Computed values

Task: estimate the r²SCAN result for the cesium rubidium platinum iodide CsRbPtI₆ (F-43m, No. 216) (under biaxial strain of -0.8% in the (111) plane).
Answer: effective mass of electrons 0.37 m_0

Q: What does PBEsol give for CaHgOS (P6₃mc, No. 186) (remark: doubtful)?
A: The average ε∞ is 6.673 and the orientationally averaged refractive index in the long-wavelength limit is 2.583.

Q: What does PBE+D3(BJ) give for MgCd2ZnSe4 (Cm)?
A: The computed minimum direct band gap is 1.088 eV.

Task: estimate the revPBE result for Ge3Sn (P-4m2).
Answer: mean density of states in a window of roughly ±0.2 eV centred on EF 0.059 states/eV per atom

Task: estimate the PET-MAD-S 1.6 (machine-learned potential) result for In4GaSb3N2 (Imm2).
Answer: atomic volume 24.2 Å3/atom

Q: What does PBE give for the scandium gallium nitride Sc₂GaN₃ (P-3m1, No. 164)?
A: The elastic stiffness coefficient c33 is 408.4 GPa, the elastic stiffness coefficient c44 is 85.88 GPa, the ν (Hill average) is 0.279, the speed of sound (longitudinal, polycrystalline) is 8.141 km s⁻¹, the S-wave velocity of the polycrystalline material is 4.510 km s⁻¹ and the Debye temperature (elastic) is 673.7 K.

Q: What does GFN1-xTB (tight binding) give for GeSi₃ (R3m, No. 160) (under biaxial strain of +3% in the (0001) plane)?
A: The lowest q = 0 optical phonon frequency ν_opt (minus sign if imaginary) is 80.10 cm^-1.

Q: What does r²SCAN give for wurtzite SiC?
A: The computed electronic band gap is 2.69 eV.
In the lab, it shows a band gap of 3.3 eV (2H).

Q: What does r²SCAN give for TaNb₅C₂N₄ (C2/m, No. 12)?
A: The E_f is -1.05 eV/atom.

Task: estimate the HSE06@PBE result for the indium phosphide InP (under biaxial strain of +1% in the (001) plane).
Answer: computed electronic band gap 0.98 eV
In the lab, unstrained InP (F-43m) shows a band gap of 1.35 eV (300 K).

Q: What does PBEsol give for the platinum telluride PtTe₂ (P-3m1, No. 164) ((10-10) plane strained biaxially by -1.5%, remaining dimensions unchanged)?
A: The computed electronic band gap is 0.00 eV.
When PtTe2 (1T monolayer, P-3m1) is measured, the band gap is 0.51 eV (monolayer, film, scanning tunneling spectroscopy).

Q: What does PET-OMat-S (machine-learned potential) give for the cobalt zirconium vanadium germanide Co₆ZrVGe₅ (P-6m2, No. 187) (remark: without LO-TO splitting)?
A: The highest Γ-point phonon frequency is 355 cm^-1.

Task: estimate the PBE+U result for SrMnSi₂O₇ (Cmcm, No. 63).
Answer: a-axis lattice constant 5.350 Å, b lattice parameter 14.78 Å and unit-cell edge length c 7.084 Å

Task: estimate the SevenNet-l3i5 (machine-learned potential) result for the strontium hafnium lead oxide Sr₂HfPbO₆ (I4/m, No. 87) (remark: without LO-TO splitting).
Answer: highest Γ-point phonon frequency 729 cm^-1

Task: estimate the MACE-MPA-0 (machine-learned potential) result for CuAl (Pm-3m).
Answer: atomic volume 13.2 Å3/atom
In experiments on CuAl (C2/m), the volume is 14.03 Å³/atom (diffraction).

Task: estimate the rVV10 result for In₃GaSe₃S (P3m1, No. 156) (under biaxial strain of -1% in the (0001) plane).
Answer: computed minimum direct band gap 0.240 eV

Q: What does BLYP+D3(BJ) give for Sn₂S₃Se (Cm, No. 8) (under biaxial strain of +1.2% in the (100) plane) (remark: doubtful)?
A: The directionally averaged hole effective mass (harmonic mean) is 0.998 m_0.

Task: estimate the BLYP result for wurtzite InSb (P63mc) (remark: doubtful).
Answer: elastic stiffness coefficient c44 14.63 GPa, ν (Hill average) 0.252, empirically predicted hardness HV 2.616 GPa, speed of sound (longitudinal, polycrystalline) 3.230 km s⁻¹, S-wave velocity of the polycrystalline material 1.859 km s⁻¹ and Debye temperature (elastic) 180.9 K
As measured, InSb (F-43m) has a longitudinal speed of sound of 3.4 km/s, a transverse speed of sound of 1.91 km/s (293 K) and a Debye temperature of 205 K (from elastic constants, ultrasonic elastic constants at low temperature). As measured, InSb (sphalerite, F-43m) has a Poisson's ratio of 0.27. As measured, InSb (zincblende, F-43m) has a Knoop hardness of 223 kgf/mm² (300 K).

Q: What does GFN1-xTB (tight binding) give for In2Ga5As7 (R3m)?
A: The bulk modulus is 58 GPa.

Q: What does LDA give for Bi₂SeTe₂ (Cm, No. 8) (remark: doubtful: it includes the strain energy of another functional's geometry)?
A: The E_f is -0.15 eV/atom.
When Bi2SeTe2 (R-3m) is measured, the formation enthalpy is -112 kJ/mol.

Task: estimate the LDA result for In2GaP3 (Cm) (-1% biaxial strain in the (001) plane).
Answer: effective mass of electrons 0.07 m_0

Task: estimate the r²SCAN result for Hf2WMo3N6 (P3m1) (at 6 GPa).
Answer: atomic volume 10.4 Å3/atom

Q: What does r²SCAN give for beta-Ge₃N₄ (remark: doubtful: it includes the strain energy of another functional's geometry)?
A: The relative energy E_rel (reference: I-43d structure) is -53.53 meV atom⁻¹.

Task: estimate the PBEsol result for the niobium tungsten oxide NbW₃O₈ (Cmmm, No. 65) ([001] axis strained uniaxially by +4.5%).
Answer: computed electronic band gap 0.00 eV